First-principles data

crystal  symmetry  case  functional  remark  computed direct band gap [eV]  expt.
GeBi3SbS7  P3m1  -  PBE0@PBE  -  1.530  -
tetragonal NbNO  I4_1md  -  GW (G0W0@PBE)  -  2.183  NbNO (P21/c): band gap = 2.1 eV (film)
Pb3Ge3WO12  R3  +1% biaxial strain in the (0001) plane  DFT (PBEsol)  -  3.728  -
cubic germanium(IV) nitride (Ge3N4)  I-43d  -  DFT (PBE)  -  1.633  -
cubic caesium bromide (CsBr)  Fm-3m  in the CsCl lattice  DFT-LDA  -  4.270  unstrained CsBr (Pm-3m): band gap = 7.3 eV
monoclinic ZnCdMg4O6  P2/m  -  r2SCAN meta-GGA  -  3.268  -
monoclinic PtHfSe4  P2/m  -  HSE06 hybrid DFT  doubtful  1.262  -
rhombohedral MnLiF3  R-3  biaxial ε∥ = -1%, (11-20) plane  r2SCAN meta-GGA  -  3.788  -
CaF2  Fm-3m  -  HSE06@PBE  -  9.795  smallest direct gap = 12.1 eV (far-UV reflectance)
cubic cesium lead tribromide  -  -  HSE06+D3(BJ)  -  2.400  -
tetragonal InZn2LiS4  I-42m  under an applied pressure of 0.5 GPa  HSE06@PBE  -  3.063  -
orthorhombic Cu2Li2NCl  Immm  biaxial ε∥ = +1%, (010) plane  PBE0  -  3.426  -